Calculated properties

magnesium copper oxide Mg3CuO4 [Pm-3m], (001) in-plane biaxial strain of +0.5% by PBEsol → calculated band gap 0.00 eV
NaBi [P4/mmm] by PW91 → calculated band gap 0.00 eV; vs experiment: band gap 0 eV (a metal, no gap)
TaNbBi2 [Imm2] by WC → calculated band gap 0.00 eV
PbSiGe2 [P3m1] by PBE → density of states at the Fermi level 0.226 states/eV per atom, mean Fermi velocity 4.152 10⁵ m/s
Sr2NbSnO6 [P4/mmm] by MACE-MPA-0 (machine-learned potential) (remark: without LO-TO splitting) → highest zone-center phonon 596 cm⁻¹
titanium platinum gallium boride Ti3Pt3Ga2B [Amm2] by PBE → density of states within about 0.2 eV of the Fermi level 0.793 states/eV per atom
BaTiO3 [Amm2], -2% biaxial strain in the (001) plane by optB88-vdW → energy relative to the unstrained cell 12.19 meV/atom, mean in-plane stress, positive in tension -7.323 GPa
SrCaZr2O6 [Cmmm] by SevenNet-0+D3(BJ) (machine-learned potential) → shear modulus (Hill average) 86.82 GPa, Young's modulus (Hill average) 218.7 GPa, energy relative to the P4/mmm structure -80.76 meV/atom, Poisson's ratio (Hill average) 0.260, longitudinal speed of sound in a polycrystal 7.393 km/s, transverse speed of sound in a polycrystal 4.212 km/s
Lu-Mn-Ni-In compound LuMnNi4In2 [R-3m], (0001) in-plane biaxial strain of -0.8% by PET-OMat-S (machine-learned potential) → energy relative to the unstrained cell 1.293 meV/atom, mean in-plane stress, positive in tension -1.718 GPa
ordered SnS0.5Se0.5 [P21/m] by rev-vdW-DF2 → volume 25.9 Å³ per atom
B2 AuZn [Pm-3m] by PBE → density of states within about 0.2 eV of the Fermi level 0.241 states/eV per atom, mean Fermi velocity 15.21 10⁵ m/s
Mg2Zn4S3Te3 [P3m1] by LDA → calculated band gap 0.70 eV
tantalum tungsten vanadium carbide Ta3WVC5 [Imm2] by MACE-MPA-0 (machine-learned potential) (remark: without LO-TO splitting) → highest zone-center phonon 657 cm⁻¹
NaCl-type yttrium phosphide by LDA → density of states within about 0.2 eV of the Fermi level 0.118 states/eV per atom
lithium niobium sulfide Li3NbS4 [P-43m] by PBE → shear modulus (Hill average) 6.30 GPa, Young's modulus (Hill average) 15.68 GPa, elastic constant C11 28.22 GPa, elastic constant C12 1.18 GPa, elastic constant C44 3.57 GPa
bcc iron by PBEsol → density of states within about 0.2 eV of the Fermi level 0.949 states/eV per atom, mean Fermi velocity 4.154 10⁵ m/s, spin polarisation near the Fermi level 45.13 %, shear modulus (Hill average) 98.49 GPa, Young's modulus (Hill average) 256.5 GPa, elastic constant C11 312.1 GPa; vs experiment: shear modulus 80 GPa (average value for common material), Young's modulus 211.4 GPa (293 K, soft iron), C11 230 GPa (α, single crystal, 298 K)
vanadium tungsten molybdenum silicide VW2MoSi8 [P2/m] by r2SCAN → volume 13.2 Å³ per atom
Ti-W compound TiW [Pm-3m], (001) in-plane biaxial strain of -1% by PBE → calculated band gap 0.00 eV
CaLa2HfZn4 [R-3m], -1% uniaxial strain along [0001] by PBEsol → density of states within about 0.2 eV of the Fermi level 0.950 states/eV per atom, energy relative to the unstrained cell 0.589 meV/atom, uniaxial stress, positive in tension -0.885 GPa
ordered GaSe0.5S0.5, free-standing 2D crystal by r2SCAN (remark: doubtful) → ionization energy 6.34 eV
CaNiP2O7 [P-1] by r2SCAN → largest spin moment on one atom 1.740 μB
Ba-Mn-Bi compound BaMn2Bi2 [I4/mmm], (100) in-plane biaxial strain of +2.4% by PBE → magnetic moment 0.00 μB per atom
Eu-Co-Ga compound EuCoGa4 [Cmcm] by PBE+U → largest spin moment on one atom 6.680 μB
gold zinc tin sulfide Au2ZnSnS4 [I-42m], same cell size and shape as Au2ZnSnSe4 by r2SCAN → mean distance to the nearest neighbour 2.531 Å, mean distance from the S site to its 4 nearest neighbours 2.569 Å
Ca2SnPBr3 [P4/mmm], uniaxial strain ε = +0.75% along [100] by PBEsol → density of states within about 0.2 eV of the Fermi level 0.122 states/eV per atom, energy relative to the unstrained cell 0.422 meV/atom, uniaxial stress, positive in tension 0.644 GPa
HfGeO4 [P-4m2] by MS2 → electron effective mass 0.25 electron masses
ordered Sc0.25Ga0.5Al0.25N [P-42m] by PET-MAD-S 1.6 (machine-learned potential) → bulk modulus 179 GPa
barium strontium tantalum oxide Ba3SrTa2O9 [P-3m1] by LDA → hole mass (harmonic mean over directions) 1.478 m_e
2H-copper aluminum oxide [P63/mmc], (0001) in-plane biaxial strain of -1.2% by PBE → volume 10.0 Å³ per atom; vs experiment: unstrained CuAlO2 (P63/mmc): volume 9.99 Å³/atom (diffraction)
Gd-Ni compound GdNi5 [P6/mmm], uniaxial strain ε = -1.5% along [11-20] by MACE-MPA-0 (machine-learned potential) → energy relative to the unstrained cell 1.740 meV/atom, uniaxial stress, positive in tension -2.711 GPa
Sb2SSeTe [R3m] by rVV10 → volume 28.9 Å³ per atom
ordered SnSe1.25S0.75 [Cm], uniaxial strain ε = +0.5% along [100] by PBE → electron effective mass 0.35 electron masses